DFT results

## trigonal GaB<sub>3</sub>N<sub>3</sub>P (P3m1, #156)
HSE06 results
enthalpy of formation: -0.35 eV atom⁻¹

## alpha-cristobalite SiO<sub>2</sub> (P4<sub>1</sub>2<sub>1</sub>2, #92), (101)-oriented surface, 4.1 Å film
r2SCAN results
average distance from each atom to its closest neighbor: 1.625 Å
film thickness measured between the outermost atomic centers: 2.340 Å
closest atom–atom distance: 1.606 Å

## cubic intermetallic ScHfIrRh (F-43m, #216), neutral antisite Hf on the Rh sublattice (HfRh), 32-atom cell
r2SCAN results
average DOS within approximately ±0.4 eV of the Fermi level: 0.692 states/eV per atom

## cubic Sc<sub>2</sub>Co<sub>6</sub>B (scandium cobalt boride) (Fm-3m, #225), neutral antisite Co on the B sublattice (CoB), 36-atom cell, from the pure elements
HSE06 results
remark: doubtful: it includes the strain energy of another functional's geometry
formation enthalpy: -8.21 eV

## orthorhombic CuSiO<sub>3</sub> (Pmma, #51), Bi on the Si site (BiSi), 1 in 6
HSE06 results
remark: not the ground state; doubtful
calculated largest spacing between adjacent energy levels near the Fermi level: 1.479 eV
lab value: undoped CuSiO3 (dehydrated dioptase, R-3): band gap = 3.52 eV (powder, 300 K, UV-VIS reflectance)

## trigonal Pb<sub>2</sub>Sn<sub>4</sub>Se<sub>5</sub>Te (P3m1, #156), neutral interstitial Pb (Pb<sub>i</sub>), 36-atom cell
HSE06 results
remark: doubtful: a label or description may not fit the structure that was computed
calculated largest spacing between adjacent energy levels near the Fermi level: 0.228 eV
calculated gap between the highest occupied and lowest unoccupied levels: 0.000 eV

## monoclinic intermetallic RuCo<sub>5</sub>Ni<sub>4</sub> (Pm, #6), Mn on the Co site (MnCo) (site 3 of 5), 10% Mn
HISS results
average DOS within approximately ±0.4 eV of the Fermi level: 0.256 states/eV per atom
spin polarization around the Fermi energy: -24.45 %
net magnetic moment of the simulation cell (spin only): 31.86 μB
maximum site-projected spin moment: 3.987 μB

## monoclinic SrV<sub>2</sub>O<sub>6</sub> (strontium vanadium oxide) (C2/m, #12)
WC results
calculated E<sub>g</sub>: 2.51 eV

## rhombohedral intermetallic Ir<sub>2</sub>CoPt (R3m, #160), neutral Ir vacancy (VIr) (next to 9 Ir and 3 Pt), 36-atom cell, from the pure elements
PBEsol results
formation enthalpy: 1.60 eV

## tetragonal K<sub>2</sub>UO<sub>4</sub> (potassium uranium oxide) (I4/mmm, #139), (001)-oriented surface, 19.8 Å film
r2SCAN results
ionization energy: 4.17 eV

## orthorhombic intermetallic Rh<sub>3</sub>In (Pmmn, #59)
optB88-vdW results
average DOS within approximately ±0.2 eV of the Fermi level: 1.090 states/eV per atom

## monoclinic Sr<sub>3</sub>Al<sub>2</sub>P<sub>4</sub> (strontium aluminum phosphide) (C2/c, #15), Ge on the P site (GeP) (site 1 of 2), 1 in 16
AK13 results
net magnetic moment of the simulation cell (spin only): 0.996 μB
maximum site-projected spin moment: 0.277 μB